LDA gives a neutral vacant oxygen site (next to 2 Ge and 1 Sn) in SnGe<sub>2</sub>SiO<sub>8</sub> in No. 12 (36-atom cell, from the pure elements) an E<sub>form</sub> of 4.48 eV.
PBEsol gives neutral aluminum on the cobalt site in CoAgAl<sub>2</sub> in No. 123 (under -2.4% of biaxial strain in the (001) plane (on the ordered crystal's own axes), 32-atom cell, from the pure elements) an E<sub>form</sub> of 1.85 eV.
RPBE gives β-tin Si in I41/amd a cell volume per atom of 15.6 Å3/atom. Experimentally, Si (Fd-3m) has a volume of 20.02 Å³/atom (diffraction).
PBEsol gives the (110) surface of Ta2O5 in Cmmm (7.4 Å film) a ⟨d<sub>NN</sub>⟩ of 1.888 angstrom, a film thickness (nucleus to nucleus) of 5.914 angstrom and a minimum interatomic distance of 1.833 angstrom.